Calculated properties

When RuV2O7 (space group P21/c, monoclinic) is calculated with r2SCAN+rVV10, the E_form is -2.10 eV/atom.
When ScGaO (space group P-3, trigonal) is calculated with r²SCAN, the density is 5.01 g cm⁻³, the signed distance to the hull of all other phases (positive above) is 102 meV per atom, the E_coh is 5.51 eV/atom and the density of states at the Fermi energy is 0.12 per eV per atom.
We ran r²SCAN on the (001) facet of Cs2Mn3S4 (space group Ibam, orthorhombic) and found that its IP is 1.92 eV.
We ran r2SCAN+rVV10 on CuTi2SbO6 (space group Cm) and found that its E_form is -2.30 eV/atom.
We ran r2SCAN+rVV10 on Cd2Ga3P3Se2 (space group P63/mmc, hexagonal) and found that its E_form is -0.27 eV/atom.
We ran PBEsol+DMFT at 600 K with a fixed double counting, paramagnetic on Ca2TiVN4 (space group P4mm, tetragonal) and found that its DMFT bandgap E_g in the PM phase is 0.0 eV, its mass enhancement m*/m from DFT+DMFT is 3.08, its DMFT Sommerfeld coefficient C_el/T per formula unit is 26.4 mJ/(mol K²), its largest equal-time local moment along one axis in DMFT is 1.70 μ_B and its largest long-lived local moment of the paramagnet along a single axis from dynamical mean-field theory is 0.78 μ_B.
When Ag2CuAsS4 (space group I-42m, tetragonal) is calculated with r²SCAN, the cell volume per atom is 20.9 Å^3/atom.
We ran r²SCAN on Pd3Te2 (space group R32, rhombohedral) and found that its cell volume per atom is 21.5 Å^3/atom.
When Fe6C (space group P-3m1, trigonal) is calculated with r²SCAN, the density is 7.45 g cm⁻³, the signed distance to the hull of all other phases (positive above) is 164 meV per atom, the E_coh is 4.92 eV/atom and the density of states at the Fermi energy is 0.71 per eV per atom.
We ran r²SCAN on Ti2Zn3Sn (space group Pm, monoclinic) and found that its density is 6.98 g cm⁻³, its signed distance to the hull of all other phases (positive above) is 100 meV per atom, its E_coh is 3.04 eV/atom and its density of states at the Fermi energy is 0.46 per eV per atom.
We ran r²SCAN on ZrTiMoMn3 (space group P63mc, hexagonal) and found that its computed band-gap energy is 0.00 eV.
When Cu2FeF6 (space group P21/c, monoclinic) is calculated with HSE06, the computed minimum direct energy gap is 2.01 eV and the density is 4.60 g cm⁻³.
We ran r2SCAN+U on Mn2MoO6 (space group P-1, triclinic) and found that its largest site-resolved magnetic moment is 3.27 μ_B, its μ_0M_s is 0.00 T and its energetic preference for ferromagnetism over the lowest-lying alternative ordering is -51 meV per magnetic atom.
We ran r²SCAN on Cm2Zr2O7 (space group Fd-3m, cubic) and found that its E_form is -3.66 eV/atom.
When NiSi2S5 (space group Cmcm) is calculated with r2SCAN+rVV10, the cell volume per atom is 20.1 Å^3/atom.
When the (131) facet of K5Ti6Te12 (space group Pm, monoclinic) is calculated with r2SCAN+rVV10, the surface energy is 0.35 J/m².
When bismuth vanadate (space group Ama2, orthorhombic) is calculated with r²SCAN, the cell volume per atom is 17.8 Å^3/atom. When BiVO4 (Pbcn) is measured, the volume is 13.51 Å³/atom (diffraction).
We ran PBEsol on Cs5Ca10Br2Cl2F21 (space group C2) and found that its E_form is -3.45 eV/atom.
We ran r²SCAN on PaFe2 (space group P63/mmc) and found that its largest site-resolved magnetic moment is 2.52 μ_B, its μ_0M_s is 0.88 T, its absolute spin polarisation at the Fermi level is 38 % and its energetic preference for ferromagnetism over the lowest-lying alternative ordering is 16 meV per magnetic atom.
We ran r²SCAN on LiMg2CoFeS5 (space group C2, monoclinic) and found that its largest site-resolved magnetic moment is 3.62 μ_B, its μ_0M_s is 0.11 T and its energetic preference for ferromagnetism over the lowest-lying alternative ordering is -172 meV per magnetic atom.
When PtIn2GeS5 (space group Cmcm, orthorhombic) is calculated with r2SCAN+rVV10, the net spin moment is 0.00 μB per atom.
When AgHg2InTe4 (space group P-42m, tetragonal) is calculated with HSEsol, the cell volume per atom is 33.4 Å^3/atom.
When Mn5AgAs2 (space group Amm2, orthorhombic) is calculated with r2SCAN+rVV10, the density is 7.03 g cm⁻³, the signed distance to the hull of all other phases (positive above) is 89 meV per atom, the E_coh is 3.53 eV/atom and the density of states at the Fermi energy is 0.41 per eV per atom.
When chalcopyrite magnesium germanium arsenide (light: sun, lifetime: 1, gap: HSE06, bands: semilocal) is calculated with AMSET (on r2SCAN's bands), the electron mobility (μ_e) of the cell's absorber is 2224.7 cm2/V·s and the μ_h in the photovoltaic cell is 386.6 cm2/V·s.
When Y2Zr2O2N2I3F (space group Pmmn, orthorhombic) is calculated with an optimally tuned hybrid (PBE-based, with a spin-orbit correction), the computed band gap indirectness (E_dir − E_g) from the optimally tuned hybrid is 0.00 eV.
When SrCa7V6O14 (space group R-3, rhombohedral) is calculated with r2SCAN+U, the net spin moment is 0.00 μB per atom.
When the (110) facet of Rb2K3Ag4TbCu4F32 (space group P4, tetragonal) is calculated with r²SCAN (remark: may be polar), the surface energy is 0.32 J/m².
We ran r²SCAN on GaZr3N5 (space group C2/m, monoclinic) and found that its cell volume per atom is 13.0 Å^3/atom.
We ran r²SCAN on Ag2InAlO4 (space group C2/c, monoclinic) and found that its cell volume per atom is 12.7 Å^3/atom.
When GaSi (space group P-1, triclinic) is calculated with r²SCAN, the cell volume per atom is 19.9 Å^3/atom.
When Sb2B3N3TeI (space group R32, rhombohedral) is calculated with HSE06, the computed minimum direct energy gap is 1.23 eV and the computed E_gap with SO coupling is 0.88 eV.
We ran r2SCAN+rVV10 on AlSnTaO6 (space group P312) and found that its density is 7.42 g cm⁻³, its signed distance to the hull of all other phases (positive above) is 85 meV per atom and its E_coh is 6.37 eV/atom.